Ag1 As1 Na1 Rb1 (space group No. 11) by r²SCAN+rVV10 => electron density-of-states effective mass 0.44 m_0, Nc at room temperature 7.4e+18 cm⁻³, energy distance from the lowest conduction band to the next 0.30 eV, effective mass of a hole (m*h) 1.2 m_0, hole density-of-states effective mass 1.3 m_0, Nv at room temperature 3.8e+19 cm⁻³
Se2 W1 (space group No. 186) by r²SCAN+rVV10 => electron density-of-states effective mass 1.9 m_0, Nc at room temperature 6.3e+19 cm⁻³, energy distance from the lowest conduction band to the next 0.04 eV, effective mass of a hole (m*h) 0.84 m_0, hole density-of-states effective mass 0.85 m_0, Nv at room temperature 2e+19 cm⁻³; vs experiment: Se2 W1 (monolayer, P63/mmc): hole mass 0.45 m_e (monolayer, temperature dependence of Shubnikov-de Haas oscillation amplitude)
Ba2 Fe2 O13 Ti4 (space group No. 12) by r²SCAN+U => electron density-of-states effective mass 14 m_0, Nc at room temperature 1.3e+21 cm⁻³, energy separation to the next conduction band of the same spin 0.00 eV, effective mass of a hole (m*h) 5.1 m_0, hole density-of-states effective mass 8.7 m_0, Nv at room temperature 6.4e+20 cm⁻³
Cs2 Hg1 O2 (space group No. 139) by r²SCAN+rVV10 => electron density-of-states effective mass 2.6 m_0, Nc at room temperature 1.1e+20 cm⁻³, energy distance from the lowest conduction band to the next 1.45 eV, effective mass of a hole (m*h) 1.9 m_0, hole density-of-states effective mass 4.4 m_0, Nv at room temperature 2.3e+20 cm⁻³